Computed values

## tetragonal Pd8PI (space group P-4), +2% uniaxial strain along [110], other dimensions held
GGA-PBEsol results
average DOS within approximately ±0.2 eV of the Fermi level: 0.495 states/eV per atom

## monoclinic AuScO3 (space group C2/c)
GGA-PBE results
cell volume per atom: 13.4 Å3/atom

## rhombohedral Li2VNbO6 (space group R3)
GGA-PBE results
remark: doubtful
average electron effective mass: 2.72 m0

## trigonal CuAl5 (space group P-3m1), -1.5% uniaxial strain along [0001]
GGA-PBEsol results
average transverse strain: 0.494 %

## cubic KHgCl3 (space group Pm-3m)
PET-MAD-S 1.6 (machine-learned potential) results
formation energy: -1.34 eV per atom
measured: KHgCl3 (phase not stated): formation enthalpy = -671.1 kJ/mol

## tetragonal InSc2AlN4 (space group P-4m2)
GW (G₀W₀@PBE) results
computed band gap: 2.71 eV

## BaCaSn2O6 (space group P4/mmm), -0.8% biaxial strain in the (001) plane
MACE-MPA-0 (machine-learned potential) results
cell volume per atom: 13.9 Å3/atom

## cubic CoTi (space group Pm-3m), on the lattice of CoFe
GGA-PBEsol results
average nearest-neighbour interatomic distance: 2.424 Å
⟨d⟩ from the Ti site to its 8 NNs: 2.424 Å

## 3R-MoSSe (space group R3m), +1% biaxial strain in the (0001) plane
HSE06@PBE results
computed band gap: 1.09 eV
measured: MoSSe (P3m1): optical gap = 1.78 eV (film, 1 layer, 0 K, photoluminescence of the neutral exciton)

## trigonal GeSi3C3Sn (space group P3m1), at 12 GPa
GGA-PBEsol results
average DOS within approximately ±0.2 eV of the Fermi level: 0.186 states/eV per atom

## rock-salt zinc telluride (space group Fm-3m)
GGA-PBEsol results
cell volume per atom: 22.7 Å3/atom
measured: ZnTe (F-43m): volume = 28.22 Å³/atom (diffraction)

## rhombohedral CuCdC2O6 (space group R-3)
WC results
remark: doubtful: it includes the strain energy of another functional's geometry
formation energy: -1.14 eV per atom